Calculated properties

formula & symmetry & method & remark & result & observed \\
\hline
CoFe$_2$LaSi$_2$ & P6/mmm & DFT-PBE & - & lattice constant a 9.227 Å; lattice constant c 3.584 Å & - \\
rock-salt AgCl & Fm-3m & DFT-PBE & without LO-TO splitting & highest zone-center phonon 93 cm-1 & highest zone-centre phonon = 119 cm⁻¹ (25 K, far-infrared reflection) \\